DFT results

Within GGA-PBEsol, InGa4PAs4 (R3m) (+0.75% biaxial strain in the (0001) plane) (remark: without LO-TO splitting) is found to have a highest-frequency Γ mode without LO–TO splitting of 350 1/cm. NiAs-type AuSn (+2% uniaxial strain along [1-100]) was studied in r²SCAN (remark: doubtful: the k-mesh, or the interpolation on it, may be too coarse; without LO-TO splitting), where its highest-frequency Γ mode without LO–TO splitting equals 158 1/cm. ZrGeO4 (I41/a) was studied in GGA-PBEsol (remark: without LO-TO splitting), where its highest-frequency Γ mode without LO–TO splitting equals 764 1/cm. As measured, it has a highest zone-centre phonon of 802 cm⁻¹ (powder, Raman spectroscopy). Within r²SCAN, rhombohedral Cd<sub>4</sub>S<sub>2</sub>SeTe (R3m) (+1.5% uniaxial strain along [1-100]) (remark: without LO-TO splitting) is found to have a highest-frequency Γ mode without LO–TO splitting of 286 1/cm. Within GGA-PBEsol, orthorhombic Ba<sub>2</sub>Cu<sub>3</sub>O<sub>5</sub> (Cmmm) (remark: without LO-TO splitting) is found to have a highest-frequency Γ mode without LO–TO splitting of 567 1/cm. tetragonal TaNb<sub>2</sub>Bi<sub>3</sub> (I4<sub>1</sub>md) was studied in GGA-PBEsol (remark: without LO-TO splitting), where its highest-frequency Γ mode without LO–TO splitting equals 215 1/cm. Within GGA-PBEsol, orthorhombic BaSr<sub>3</sub>Co<sub>2</sub>Pd<sub>2</sub>N<sub>2</sub> (Fmmm) (-0.5% biaxial strain in the (010) plane) (remark: without LO-TO splitting) is found to have a highest-frequency Γ mode without LO–TO splitting of 894 1/cm. rhombohedral W<sub>4</sub>Ti<sub>3</sub> (R3m) was studied in MACE-MPA-0 (machine-learned potential) (remark: without LO-TO splitting), where its highest-frequency Γ mode without LO–TO splitting equals 271 1/cm. cubic TaPtCu<sub>4</sub> (F-43m) was studied in HSE06 (remark: without LO-TO splitting), where its highest-frequency Γ mode without LO–TO splitting equals 377 1/cm. Within SevenNet-l3i5+D3(BJ) (machine-learned potential), half-Heusler HfRhBi (remark: without LO-TO splitting) is found to have a highest-frequency Γ mode without LO–TO splitting of 176 1/cm. Within GGA-PBEsol, monoclinic CsRbH<sub>2</sub>Te<sub>2</sub> (Pm) (remark: without LO-TO splitting) is found to have a highest-frequency Γ mode without LO–TO splitting of 2000 1/cm. tetragonal LiYSn<sub>2</sub> (I4/mmm) was studied in PET-OMat-S (machine-learned potential) (remark: without LO-TO splitting), where its highest-frequency Γ mode without LO–TO splitting equals 274 1/cm. rhombohedral Mg<sub>2</sub>Cd<sub>4</sub>ZnTe<sub>7</sub> (R3m) was studied in r²SCAN (remark: without LO-TO splitting), where its highest-frequency Γ mode without LO–TO splitting equals 278 1/cm. Cs2RbTlCl4 (I4/mmm) (-1% uniaxial strain along [001]) was studied in PBEsol+D3(BJ) (remark: without LO-TO splitting), where its highest-frequency Γ mode without LO–TO splitting equals 164 1/cm. rhombohedral Zr<sub>2</sub>Ti<sub>2</sub>C<sub>3</sub> (R-3m) was studied in GGA-PBEsol (remark: without LO-TO splitting), where its highest-frequency Γ mode without LO–TO splitting equals 608 1/cm. Within r²SCAN, cubic MgTaCu<sub>2</sub> (Fm-3m) (remark: without LO-TO splitting) is found to have a highest-frequency Γ mode without LO–TO splitting of 302 1/cm. Within GGA-PBEsol, tetragonal Ga<sub>6</sub>PAs<sub>5</sub> (P-4m2) (remark: without LO-TO splitting) is found to have a highest-frequency Γ mode without LO–TO splitting of 350 1/cm. Within MACE-MPA-0 (machine-learned potential), tetragonal Pd<sub>4</sub>Ni (I4/mmm) (+1% uniaxial strain along [110]) (remark: without LO-TO splitting) is found to have a highest-frequency Γ mode without LO–TO splitting of 220 1/cm. Within GGA-PBEsol, monoclinic AgHgPTe<sub>4</sub> (Pc) (remark: without LO-TO splitting) is found to have a highest-frequency Γ mode without LO–TO splitting of 324 1/cm. TaMoS3Te (P3m1) was studied in HSE06+D3(BJ) (remark: without LO-TO splitting), where its highest-frequency Γ mode without LO–TO splitting equals 427 1/cm. Within LDA, ZrSn2Ga (I4/mmm) (remark: without LO-TO splitting) is found to have a highest-frequency Γ mode without LO–TO splitting of 164 1/cm. tetragonal Fe<sub>3</sub>Co<sub>4</sub>Ge (P4/mmm) (at 8 GPa) was studied in HSE06 (remark: without LO-TO splitting), where its highest-frequency Γ mode without LO–TO splitting equals 320 1/cm. Al6P2As3Sb (P-4m2) was studied in GFN1-xTB (tight binding) (remark: without LO-TO splitting), where its highest-frequency Γ mode without LO–TO splitting equals 419 1/cm. Within GGA-PBEsol, orthorhombic CN (Pnnm) (-3% biaxial strain in the (010) plane) (remark: without LO-TO splitting) is found to have a highest-frequency Γ mode without LO–TO splitting of 1426 1/cm. In the lab, unstrained CN (Pbca) shows a highest zone-centre phonon of 2340 cm⁻¹ (20 K, Raman spectroscopy). Within GGA-PBEsol, orthorhombic Al<sub>6</sub>P<sub>5</sub>As (C222) (+2.4% uniaxial strain along [010]) (remark: without LO-TO splitting) is found to have a highest-frequency Γ mode without LO–TO splitting of 444 1/cm. Within GGA-PBEsol, LaAuSi (P63mc) (remark: without LO-TO splitting) is found to have a highest-frequency Γ mode without LO–TO splitting of 288 1/cm. Within MACE-MPA-0+D3(BJ) (machine-learned potential), Tl2Ga2S3Te (P3m1) (at 0.5 GPa) (remark: without LO-TO splitting) is found to have a highest-frequency Γ mode without LO–TO splitting of 276 1/cm. Within HSE06, CsI2 (C2/m) (+6.75% shear strain between [010] and [100]) (remark: without LO-TO splitting) is found to have a highest-frequency Γ mode without LO–TO splitting of 170 1/cm. Cd3MgSeTe3 (Pmm2) was studied in PET-OMAD-S (machine-learned potential) (remark: without LO-TO splitting), where its highest-frequency Γ mode without LO–TO splitting equals 252 1/cm. monoclinic HfSn<sub>3</sub>S<sub>6</sub>Se<sub>2</sub> (C2/m) was studied in PET-OMat-S (machine-learned potential) (remark: without LO-TO splitting), where its highest-frequency Γ mode without LO–TO splitting equals 297 1/cm. tetragonal ZrRh<sub>2</sub>Cu (P4/mmm) was studied in rev-vdW-DF2 (remark: without LO-TO splitting), where its highest-frequency Γ mode without LO–TO splitting equals 227 1/cm. Within r²SCAN, cubic Cs<sub>3</sub>SO<sub>4</sub>F (P-43m) (remark: without LO-TO splitting) is found to have a highest-frequency Γ mode without LO–TO splitting of 1082 1/cm.